First-principles data

## orthorhombic SrGeVO4 in Pnma
PBE+U results
magnetic moment per atom: 0.0 μ_B/atom

## hexagonal IrCo3 in P-6m2, biaxially strained by +2% in the (0001) plane, cell otherwise fixed
WC results
magnetic moment per atom: 1.3 μ_B/atom

## MnVSb2Br2 in Pm, on the lattice of MnVAs2Br2
GGA-PBEsol results
magnetic moment per atom: 0.3 μ_B/atom

## RuBC in P-6m2
r²SCAN results
magnetic moment per atom: 0.5 μ_B/atom

## rhombohedral Mn2Ag4GaSi in R-3m
SCAN results
magnetic moment per atom: 1.1 μ_B/atom

## hexagonal FePtSb in P-62m, at 4 gigapascals
vdW-DF results
magnetic moment per atom: 0.9 μ_B/atom

## cubic RuIr in Pm-3m
revPBE results
magnetic moment per atom: 0.6 μ_B/atom

## monoclinic Li4CuCoO4 in P2/m
revPBE results
magnetic moment per atom: 0.1 μ_B/atom

## orthorhombic FeNiB2 in Amm2
DFT-LDA results
magnetic moment per atom: 0.1 μ_B/atom

## YNi3 in Pm-3m
r²SCAN+rVV10 results
magnetic moment per atom: 0.1 μ_B/atom
lab value: YNi3 (R-3m): saturation moment per atom = 0.03 μB (magnetic measurement)

## CuAl2-type CrSb2 in I4/mcm, spins ferromagnetic
GGA-PBE results
magnetic moment per atom: 0.7 μ_B/atom
lab value: CrSb2 (I4/mcm): saturation moment per atom = 0.4 μB (saturation moment)

## hexagonal Nb4MnS8 in P6_3/mmc
GGA-PBEsol results
remark: not the ground state
magnetic moment per atom: 0.3 μ_B/atom
lab value: net moment = 0.323 μB/atom (at 2 K, by magnetometry, on a single crystal)

## hexagonal CrWN2 in P-6m2, under biaxial strain of -1.5% in the (0001) plane
DFT-LDA results
magnetic moment per atom: 0.0 μ_B/atom

## CoTi in Pm-3m, on the lattice of CoAl
r²SCAN results
remark: doubtful
magnetic moment per atom: 0.4 μ_B/atom

## CdCrV3O10 in C2/m
r²SCAN results
magnetic moment per atom: 0.2 μ_B/atom

## trigonal MnZnO2 in P3m1, under biaxial strain of -1.5% in the (0001) plane
GGA-PBE results
magnetic moment per atom: 1.2 μ_B/atom

## Mn3Fe3SnGe in P-6m2, at 2.5 GPa
DFT-LDA results
magnetic moment per atom: 1.3 μ_B/atom

## rhombohedral CoNiC2O6 in R-3, under biaxial strain of +1.6% in the (10-10) plane
GGA-PBE results
magnetic moment per atom: 0.1 μ_B/atom

## orthorhombic Sc2Cr2Fe2O9 in Pbam
PBE+U results
magnetic moment per atom: 0.0 μ_B/atom

## NiPS3 in C2/m, +1% biaxial strain in the (001) plane
vdW-DF-cx results
magnetic moment per atom: 0.0 μ_B/atom

## CoZnO2 in P3m1
GGA-PBE results
remark: not the ground state
magnetic moment per atom: 0.8 μ_B/atom

## Ni in I4/mmm, at 2 GPa
WC results
magnetic moment per atom: 0.6 μ_B/atom
lab value: Ni (fcc, Fm-3m) at ambient pressure: saturation moment per atom = 0.6 μB

## Mn2O3 in Ia-3, -0.75% uniaxial strain along [001]
GGA-PBEsol results
magnetic moment per atom: 1.6 μ_B/atom

## orthorhombic Ca4GdGa2As6 in Pbam
PBE+U results
magnetic moment per atom: 0.5 μ_B/atom